{"formula": "orthorhombic ErBiW₂O₉", "sg": "Pnma, orthorhombic", "xc": "optB86b-vdW", "V/N [Å3/atom]": 14, "experiment": "volume 13.79 Å³/atom (293 K, diffraction)"}
{"formula": "orthorhombic chromous orthosilicate", "sg": "Fddd, orthorhombic", "xc": "r2SCAN+U", "V/N [Å3/atom]": 11, "experiment": "volume 10.89 Å³/atom (diffraction)"}
{"formula": "wittichenite BiCu₃S₃", "xc": "r2SCAN+rVV10", "V/N [Å3/atom]": 19, "experiment": "volume 19.26 Å³/atom (diffraction)"}
{"formula": "Mg4Nb2O9", "sg": "P-3c1", "xc": "r2SCAN+D3", "V/N [Å3/atom]": 11, "experiment": "volume 10.79 Å³/atom (diffraction)"}